r²SCAN gives Pb$_5$SnS$_5$Se (No. 156) (+2.4% biaxial strain in the (0001) plane) an atomic volume of 27.4 Å³/atom.

r²SCAN predicts that HfZr$_3$C$_2$As$_2$ (No. 156) has a room-temperature resistivity of 40.6 μΩ·cm.

r²SCAN+rVV10 gives SnTe$_2$ (No. 164) an atomic volume of 30.8 Å³/atom.

HSE12s predicts that Nb2W3Al (R-3m) (on the lattice of Nb2V3Al) has an electronic density of states near the Fermi level (within about 0.2 eV) of 0.324 states/eV per atom.

SevenNet-l3i5 (machine-learned potential) predicts that FeNi2HgN (P4/mmm) has a frequency of the lowest Γ-point optical mode (negative values denote imaginary frequencies) of 79.53 cm-1.

GAM gives Li$_2$TlBiO$_4$ (No. 121) (remark: doubtful: it relaxed to a cell whose proportions differ from the given one's by over 8%) a calculated direct band gap of 1.567 eV.

r²SCAN predicts that YNiHgGe2 (I-4m2) has a frequency of the lowest Γ-point optical mode (negative values denote imaginary frequencies) of 15.98 cm-1.

AM05 gives RbKCd$_2$Cl$_4$Br$_2$ (No. 139) a m$_e$* of 0.21 mₑ.

r²SCAN predicts that TaAlB (No. 63) (on the lattice of MoAlB) has a ⟨d$_{NN}$⟩ of 2.175 Å and an average of the 6 shortest interatomic distances from the Ta site of 2.363 Å.

r²SCAN predicts that Zr$_3$NbSi$_2$C$_2$ (No. 156) has an electronic density of states near the Fermi level (within about 0.2 eV) of 0.475 states/eV per atom.

Measurements on LaInO3 (Pnma) find a volume of 13.97 Å³/atom (295 K, diffraction). LDA predicts that LaInO$_3$ (No. 167) has an atomic volume of 13.5 Å³/atom.

PET-OMAD-S (machine-learned potential) gives HfVW$_2$ (No. 216) an atomic volume of 16.0 Å³/atom.